- SnS2 (P21/c): TPSSh calculated energy band gap 2.61 eV [measured: SnS2 (CdI2 type, P-3m1): band gap = 2.22 eV (single crystal, 300 K, indirect, allowed transitions, optical absorption)]
- ScTi5 (P-62m, #189): HSE06 hybrid DFT calculated energy band gap 0.00 eV
- V3Mo2 (R-3m, #166), pressure: 3 GPa: SCAN calculated energy band gap 0.00 eV
- PdNiTe4 (P2/m), +2.25% shear strain between [001] and [010]: r²SCAN+D3(BJ) calculated energy band gap 0.00 eV
- Si5C4Ge (I-4m2): HSE06 hybrid DFT calculated energy band gap 0.00 eV
- RuGe (R-3m, #166): HSE06 hybrid DFT calculated energy band gap 0.00 eV [measured: RuGe (B20 cubic, P213): band gap = 0.15 eV (ceramic, electrical resistivity)]
- Mg3Sn2ZnO6 (Pm, #6): B3LYP calculated energy band gap 3.35 eV
- α-PbO2 (Pbcn), -1% uniaxial strain along [100]: HSE12+SOC calculated energy band gap 0.84 eV [measured: unstrained PbO2 (β, P42/mnm): optical gap = 1.7 eV]
- Ga8P7As (P3m1): optB86b-vdW calculated energy band gap 1.03 eV
- Ga2SiTe (I-42d, #122), -1% strain applied along the [001] axis: r2SCAN meta-GGA calculated energy band gap 1.09 eV
- Zn6S4SeTe (P3m1, #156): GW (G0W0@HSE06) calculated energy band gap 1.68 eV
- zinc-blende MgSe, pressure: 0.5 GPa: GLLB-SC calculated energy band gap 5.07 eV [measured: MgSe (zincblende, F-43m) at ambient pressure: band gap = 4.0 eV]